Simulation summary

Formula  Symmetry  System  Functional  Remark  Result  experiment
hexagonal NaAuTe (sodium gold telluride)  P63/mmc, hexagonal  -  r2SCAN+rVV10  -  volume 25.7 Å³/atom  volume 25.54 Å³/atom (diffraction)
orthorhombic PrGaC (praseodymium gallium carbide)  Cmcm, orthorhombic  -  DFT-r2SCAN  -  energy of formation -0.26 eV/atom  -
Th2N2S  P-3m1  -  DFT-r2SCAN  -  shear modulus 66 GPa; Young's modulus 169 GPa  -
cubic Lu2Sn2O7 (lutetium tin oxide)  Fd-3m, cubic  -  Slack's formula on r2SCAN's elastic constants  -  lattice thermal conductivity at 300 K by Slack's formula 9.84 W/(m K)  -
orthorhombic Nb2SbO6F  Imma, orthorhombic  (031) facet  DFT-r2SCAN  perhaps lowered by a distortion  surface energy 0.24 J/m2  -
monoclinic Rb2GeS3  C2/m, monoclinic  -  DFT-r2SCAN  -  energy of formation -1.12 eV/atom  -
tetragonal CaMgSn2As4 (calcium magnesium tin arsenide)  I-4, tetragonal  -  r2SCAN+rVV10  -  lattice thermal conductivity along a at 300 K by the Boltzmann equation in r2SCAN 1.86 W/(m K); lattice thermal conductivity along b at 300 K by the Boltzmann equation in r2SCAN 1.86 W/(m K); lattice thermal conductivity along c at 300 K by the Boltzmann equation in r2SCAN 1.42 W/(m K); free path beyond which half of the heat is carried at 300 K by the Boltzmann equation in r2SCAN 7.8 nm; mean lattice thermal conductivity with one isotope of each element at 300 K by the Boltzmann equation in r2SCAN 1.72 W/(m K); share of the heat-carrying phonons' scattering that is by four-phonon collisions at 300 K by the Boltzmann equation in r2SCAN 12.4 %  -
monoclinic Pb2MoO5 (lead molybdenum oxide)  C2/m, monoclinic  -  DFT-r2SCAN  -  volume 17.5 Å³/atom  volume 17.19 Å³/atom (293 K, diffraction)
trigonal intermetallic VFe3Al2  P-3m1, trigonal  -  DFT-r2SCAN  the magnetic order is undecided  net moment 0.00 μB/atom  -
orthorhombic intermetallic SrRhBi  Pnma, orthorhombic  (001) facet  DFT-r2SCAN  perhaps lowered by a distortion  surface energy 0.77 J/m2  -
trigonal intermetallic RhAuSn2  P-3m1, trigonal  -  DFT-r2SCAN  -  density 10.80 g/cm³; energy above competing phases -21 meV/atom; cohesive energy 4.18 eV/atom; states at Fermi level 0.40 per eV per atom  -
brookite TiO2  Pbca  -  DFT-HSE06  -  energy of formation -3.19 eV/atom  formation enthalpy -941.8 kJ/mol (brookite, 298 K)
monoclinic TiSeBr  P21/m, monoclinic  -  r2SCAN+D4  -  volume 24.0 Å³/atom  -
tetragonal intermetallic MnFe5Al6  P4/mmm, tetragonal  -  Meep, on r2SCAN  -  contrast of the mask's dense lines 92.6 %; mask's difference in best focus between two pitches 8.2 nm  -
monoclinic Sb4S5  P21, monoclinic  -  r2SCAN+rVV10  -  calculated band gap 1.60 eV  -
tetragonal intermetallic TaW7  P4/mmm, tetragonal  -  the bands' velocities (r2SCAN, with PBEsol's spin-orbit correction)  -  plasma energy in r2SCAN, with any correction for spin-orbit coupling 5.84 eV  -